Computed values

[HSE06] LaIrGa3 in I4mm, no. 107: elastic modulus C33 = 148.8 GPa, elastic modulus C44 = 33.56 GPa, νH = 0.347, polycrystalline longitudinal elastic wave velocity vl = 3.873 km/s, vt (polycrystal) = 1.873 km/s, Debye temperature from elastic constants = 230.8 K
[r2SCAN] Pt4Al3Ge in Pm, no. 6: density of electronic states g(E) within roughly 0.4 eV on either side of the Fermi level = 0.314 states/eV per atom, maximum phonon frequency at Γ (simulation cell) = 355.1 1/cm
[rVV10] MoGaOBr4 in C2: ρ = 4.582 g/cm^3, average nearest-neighbor distance = 2.405 Å, lattice constant a = 12.97 Å, cell length b = 3.935 Å, c lattice constant = 7.471 Å, lattice angle β of the conventional cell = 107.6 degrees
[HSE06] Ba2CaWO6 (barium calcium tungstate) in C2/m, no. 12, uniaxial strain ∥ [001]: -2%: calculated min. direct gap = 4.361 eV [expt.: unstrained Ba2CaWO6 (I4/m): optical gap = 3.6 eV (at room temperature, from the onset of optical absorption)]
[r2SCAN+SOC] Cd2SiS4 in I-42m: heat of formation = -0.82 eV per atom
[HSE06] MgBe2Te3 in Cc, no. 9: calculated min. direct gap = 3.132 eV
[PBEsol] SrPbBrCl3 in Pmm2, no. 25 (remark: doubtful): hole effective mass (harmonic mean over directions) = 1.385 mₑ
[SCAN0] CaTiO3 (calcium titanate) in R3c, no. 161: calculated E_gap = 5.46 eV [expt.: CaTiO3 (Pnma): band gap = 3.24 eV (powder, diffuse reflectance)]
[vdW-DF-C09] L21 TiRu2Ge: average volume per atom = 13.8 Å^3/atom
[PET-OMat-S (machine-learned potential)] In3Al3NP5 in P3m1: lowest optical phonon frequency at Γ (imaginary shown as negative) = 38.10 1/cm
[PBEsol] Al2TaC3 in P-3m1, no. 164: density of electronic states g(E) within roughly 0.2 eV on either side of the Fermi level = 0.301 states/eV per atom, VRH shear modulus G = 114.7 GPa, E_Hill = 295.0 GPa, elastic modulus C11 = 421.4 GPa, elastic modulus C12 = 137.5 GPa, elastic modulus C13 = 141.3 GPa
[PBEsol] ScInW2N6 in Pm, no. 6: average electronic part of the relative permittivity = 8.364, long-wavelength index of refraction (isotropic average) = 2.892
[PBEsol] normal spinel Zn2SnO4 in Fd-3m, on the lattice of Zn2PbO4 (remark: without LO-TO splitting): highest phonon wavenumber at q = 0 (without LO–TO splitting) = 620 1/cm [expt.: unstrained Zn2SnO4 (inverse spinel, Fd-3m): highest zone-centre phonon = 667 cm⁻¹ (ceramic, 300 K, Raman spectroscopy)]
[PBEsol] KNa2P in Fm-3m (remark: doubtful): average electronic part of the relative permittivity = 7.060, long-wavelength index of refraction (isotropic average) = 2.657
[HSE06] Sn2AlNbO6 in Pmm2, no. 25: calculated min. direct gap = 2.151 eV
[r2SCAN] LaEu3Po4 in Pm-3m, no. 221: average volume per atom = 37.4 Å^3/atom
[evGW0@r2SCAN] BeZn4S4Te in R3m, no. 160: calculated E_gap = 1.76 eV
[r2SCAN] SbNbO4 in Cmc2_1, no. 36, (001) in-plane biaxial strain of -1.6%: calculated E_gap = 2.46 eV [expt.: unstrained SbNbO4 (Pna21): band gap = 3.1 eV (powder, diffuse reflectance)]
[r2SCAN] beta-cristobalite silica in I-42d, no. 122, uniaxial strain ∥ [110]: -1%: mean ε_trans = 0.035 %
[PBEsol] Cd3Zn2STe4 in Imm2, no. 44: average volume per atom = 29.6 Å^3/atom
[GFN1-xTB (tight binding)] Pd7Cd in Fm-3m, no. 225, uniaxial strain ∥ [110]: -2.4%: E(ε) − E(0) = 1.512 meV atom⁻¹, σ_uniaxial (tensile > 0) = -1.783 GPa
[HSE06] InAlPSb in Pmm2, no. 25: heat of formation = -0.34 eV per atom
[HSE06] Ta2Au2In in I4/mmm, no. 139: average volume per atom = 18.8 Å^3/atom
[r2SCAN-L] VIr3 in Pm-3m, no. 221: density of electronic states g(E) within roughly 0.4 eV on either side of the Fermi level = 0.669 states/eV per atom
[B3PW91] Ba2PtH4 in I4/mmm: calculated E_gap = 2.83 eV
[PET-OMat-S (machine-learned potential)] Sc6In3PN2 in C2/m, no. 12: incompressibility = 82 GPa
[MACE-MPA-0 (machine-learned potential)] NbMoRhAl5 in Pmm2, no. 25: incompressibility = 155 GPa
[PBEsol] PdAu2Zn2 in R-3m, no. 166, (0001) in-plane biaxial strain of -0.5%: calculated E_gap = 0.00 eV
[HSE06] Ba2Ag2Cd2S5 in C2/m, no. 12: ρ = 5.237 g/cm^3, average nearest-neighbor distance = 2.644 Å, lattice constant a = 14.39 Å, cell length b = 4.227 Å, c lattice constant = 9.778 Å, lattice angle β of the conventional cell = 111.0 degrees
[PET-OMat-S (machine-learned potential)] V2GeN in P6_3/mmc, no. 194, constrained to the Ti2GeN lattice: lowest optical phonon frequency at Γ (imaginary shown as negative) = 57.45 1/cm
[PBEsol] KCd2InSe2S2 in Fmm2, no. 42 (remark: without LO-TO splitting): highest phonon wavenumber at q = 0 (without LO–TO splitting) = 317 1/cm
[PET-OMAD-S (machine-learned potential)] Zn8Se3Te5 in P3m1: VRH shear modulus G = 24.82 GPa, E_Hill = 64.43 GPa, elastic modulus C11 = 88.36 GPa, elastic modulus C12 = 39.81 GPa, elastic modulus C13 = 29.32 GPa, elastic modulus C33 = 104.9 GPa